Simulation summary

When MnFe6Pt (space group P4/mmm) is calculated with MACE-MPA-0 (machine-learned potential), the bulk modulus is 131 GPa.

When Cs2TiBrI5 (space group I4mm) is calculated with PET-OMAD-S (machine-learned potential), the bulk modulus is 12 GPa.

We ran DFT-PBEsol on KH2PO3Se (space group Cm) and found that its bulk modulus is 24 GPa.

When NiSi2 (space group Fm-3m) is calculated with DFT-PBE, the bulk modulus is 145 GPa.

We ran DFT-PBE on marcasite-type ruthenium diarsenide (space group Pnnm) and found that its bulk modulus is 150 GPa.

We ran RPBE on Cu (space group Fm-3m) and found that its bulk modulus is 122 GPa. As measured, Cu (Fm-3m) has a bulk modulus of 140 GPa (293 K, soft).

We ran SevenNet-l3i5 (machine-learned potential) on TiV3O8 (space group C2/m) and found that its bulk modulus is 219 GPa.

We ran DFT-PBE on zinc blende Si0.5Ge0.5 and found that its bulk modulus is 74 GPa.

When Ti2CoNiGe2 (space group Pmn21) is calculated with PET-OMat-S (machine-learned potential), the bulk modulus is 155 GPa.

We ran PET-MAD-S 1.6 (machine-learned potential) on BeCd4Zn3Te8 (space group Pm) and found that its bulk modulus is 43 GPa.

When Ga2AlAsSb2 (space group Imm2) is calculated with DFT-PBE, the bulk modulus is 51 GPa.

We ran DFT-PBE on Ge3C (space group P-4m2) and found that its bulk modulus is 92 GPa.

When zinc blende gallium phosphide (space group F-43m) is calculated with DFT (r2SCAN), the bulk modulus is 90 GPa. When it is measured, the bulk modulus is 89.3 GPa.

We ran PET-MAD-S 1.6 (machine-learned potential) on Na2In2S3 (space group C2/m) and found that its bulk modulus is 33 GPa.

When Co (space group Fm-3m) is calculated with DFT-PBE, the bulk modulus is 215 GPa. In experiments on it, the bulk modulus is 182 GPa (300 K).

We ran DFT-PBEsol on K2TiO3 (space group Immm) and found that its bulk modulus is 72 GPa.